HSE06 hybrid DFT gives ordered Ba0.8Sr0.2O (space group R-3m) a calculated smallest valence-to-conduction band separation at the same k-point of 3.46 eV and a calculated fundamental gap including spin–orbit effects of 3.42 eV.
HSE06 hybrid DFT predicts that CaSc2Te4 (space group C2/m) has a calculated smallest valence-to-conduction band separation at the same k-point of 1.54 eV and a calculated fundamental gap including spin–orbit effects of 0.91 eV.
HSE06 hybrid DFT gives TiNb2O6 (space group P321) a calculated smallest valence-to-conduction band separation at the same k-point of 0.36 eV.
HSE06 hybrid DFT gives Ba2W2N5 (space group C2/m) a calculated smallest valence-to-conduction band separation at the same k-point of 0.90 eV, a ρ of 7.83 g cm⁻³ and a ΔE vs. competing phases of -7 meV/atom.
HSE06 hybrid DFT gives spinel ZnSc2O4 a calculated smallest valence-to-conduction band separation at the same k-point of 4.89 eV.
Experimentally, Zn2SiO4 (willemite, R-3) has a band gap of 5.4 eV. HSE06 hybrid DFT gives Zn2SiO4 (space group I-42d) a calculated smallest valence-to-conduction band separation at the same k-point of 4.81 eV.
HSE06 hybrid DFT predicts that Na4Ca2MgSi2N6 (space group C2/m) has a calculated smallest valence-to-conduction band separation at the same k-point of 3.56 eV.
Measurements on MgGeO3 (Pbca) find an optical gap of 5.68 eV (polycrystal, 295 K, diffuse reflectance). HSE06 hybrid DFT predicts that clinopyroxene MgGeO3 (space group C2/c) has a calculated smallest valence-to-conduction band separation at the same k-point of 4.75 eV.
Measurements on Ca3Ti2O7 (Cmc21) find a band gap of 3.94 eV (single crystal, 300 K, optical absorption) and a density of 3.75 g/cm³ (annealed at 1200 C). HSE06+D3 predicts that Ca3Ti2O7 (space group Cmc21) has a calculated smallest valence-to-conduction band separation at the same k-point of 4.16 eV, a ρ of 3.94 g cm⁻³ and a ΔE vs. competing phases of 13 meV/atom.
HSE06 hybrid DFT gives Mg3WO6 (space group P21/c) a calculated smallest valence-to-conduction band separation at the same k-point of 4.78 eV, a calculated fundamental gap including spin–orbit effects of 4.69 eV, a ρ of 5.75 g cm⁻³ and a ΔE vs. competing phases of 64 meV/atom.
HSE06 hybrid DFT gives LuAsO4 (space group I41/amd) a calculated smallest valence-to-conduction band separation at the same k-point of 6.03 eV, a ρ of 6.86 g cm⁻³ and a ΔE vs. competing phases of -185 meV/atom.
r2SCAN meta-GGA gives TlAlSiO4 (space group P21/c) a calculated smallest valence-to-conduction band separation at the same k-point of 3.98 eV.
HSE06 hybrid DFT predicts that Ge3WO6 (space group C2/c) has a calculated smallest valence-to-conduction band separation at the same k-point of 3.42 eV.
When Hg0.25Cd0.75Te (alloy, F-43m) is measured, the optical gap is 1.03 eV (film, electrodeposited, annealed at 300 C, optical absorption). HSE06 hybrid DFT predicts that ordered Hg0.25Cd0.75Te (space group P-43m) has a calculated smallest valence-to-conduction band separation at the same k-point of 1.12 eV.
HSE06 hybrid DFT predicts that TmFeO3 (space group Pnma) (remark: 4f levels left out) has a calculated smallest valence-to-conduction band separation at the same k-point of 3.65 eV.
HSE06 hybrid DFT predicts that AgCu2AsS4 (space group I-42m) has a calculated smallest valence-to-conduction band separation at the same k-point of 1.46 eV, a calculated fundamental gap including spin–orbit effects of 1.45 eV, a ρ of 4.60 g cm⁻³ and a ΔE vs. competing phases of 0 meV/atom.
HSE06 hybrid DFT predicts that glaserite-type Rb1.5Na0.5RuO4 has a calculated smallest valence-to-conduction band separation at the same k-point of 2.63 eV.
HSE06 hybrid DFT gives SrLaMgRuO6 (space group Pc) a calculated smallest valence-to-conduction band separation at the same k-point of 2.74 eV.
HSE06 hybrid DFT predicts that Ba3Cr2S6 (space group R-3c) has a calculated smallest valence-to-conduction band separation at the same k-point of 2.18 eV.
HSE06 hybrid DFT predicts that hexagonal FeInO3 (space group P63/mmc) has a calculated smallest valence-to-conduction band separation at the same k-point of 3.13 eV.
In the lab, PbBi2Se4 (R-3m) shows a band gap of 0.32 eV. HSE06 hybrid DFT predicts that PbBi2Se4 (space group R-3m) has a calculated smallest valence-to-conduction band separation at the same k-point of 0.77 eV.
HSE06 hybrid DFT predicts that RbCu2TaSe4 (space group Ama2) has a calculated smallest valence-to-conduction band separation at the same k-point of 2.65 eV and a calculated fundamental gap including spin–orbit effects of 2.61 eV.
HSE06 hybrid DFT gives BaGa2As2 (space group P21/c) a calculated smallest valence-to-conduction band separation at the same k-point of 1.85 eV.
HSE06 hybrid DFT gives Li2S2 (space group P42/mnm) a calculated smallest valence-to-conduction band separation at the same k-point of 3.41 eV.
HSE06 hybrid DFT gives MgAl2GeN4 (space group Pmn21) a calculated smallest valence-to-conduction band separation at the same k-point of 4.87 eV, a ρ of 3.90 g cm⁻³ and a ΔE vs. competing phases of 6 meV/atom.
HSE06 hybrid DFT gives Li2FeF6 (space group P42/mnm) a calculated smallest valence-to-conduction band separation at the same k-point of 2.53 eV.
HSE06 hybrid DFT gives Sr3IrO6 (space group P21/c) a calculated smallest valence-to-conduction band separation at the same k-point of 2.09 eV.
HSE06 hybrid DFT predicts that Hg4TeS3 (space group Pmn21) has a calculated smallest valence-to-conduction band separation at the same k-point of 0.28 eV.
HSE06 hybrid DFT predicts that CuHg2BS4 (space group I-4) has a calculated smallest valence-to-conduction band separation at the same k-point of 1.33 eV, a ρ of 6.49 g cm⁻³ and a ΔE vs. competing phases of 29 meV/atom.
HSE06 hybrid DFT predicts that Ag2MgGeO4 (space group Pc) has a calculated smallest valence-to-conduction band separation at the same k-point of 2.31 eV.
HSE06 hybrid DFT predicts that Ag2HgSiTe3Se (space group Cm) has a calculated smallest valence-to-conduction band separation at the same k-point of 0.93 eV.
HSE06 hybrid DFT gives chalcopyrite CaGeN2 a calculated smallest valence-to-conduction band separation at the same k-point of 4.03 eV and a calculated fundamental gap including spin–orbit effects of 4.03 eV.